First-principles data

PBEsol predicts that Cr3Si-type SnMo₃ ((110) biaxial strain, ε = -0.8%) has a density of states N(E) averaged over approximately EF ± 0.2 eV of 0.591 states/eV per atom, a strain energy of 2.640 meV/atom and an average of the two in-plane principal stresses (tension taken as positive) of -3.293 GPa.

PBEsol gives Ti₃Ta₅C₄ (Cm) a formation energy of -0.66 eV atom⁻¹.

mBEEF predicts that AgIn₃Au₂ (R3m) has a density of states N(E) averaged over approximately EF ± 0.2 eV of 0.316 states/eV per atom.

rVV10 predicts that bismuthinite (Bi₂S₃) (Pnma) has a highest Gamma-point phonon wavenumber of the calculated cell of 279.4 1/cm.

PET-OMAD-S (machine-learned potential) gives ordered TiTa₀.₅Nb₀.₅C₂ (Pmmm) a bulk elastic modulus of 263 GPa.

r2SCAN predicts that WIn₆O₁₂ (R-3) (uniaxially strained by -1.2% along [0001]) (remark: without LO-TO splitting) has a highest Γ-point phonon frequency of 828 1/cm.

LDA predicts that LiO (C2/m) (-1.2% uniaxial strain along [010]) has a volume of 8.6 Å^3/atom. In experiments on unstrained LiO (P63/mmc), the volume is 8.37 Å³/atom (diffraction).

r2SCAN gives Al₃Rh₂Ti (Pm) a volume of 14.6 Å^3/atom.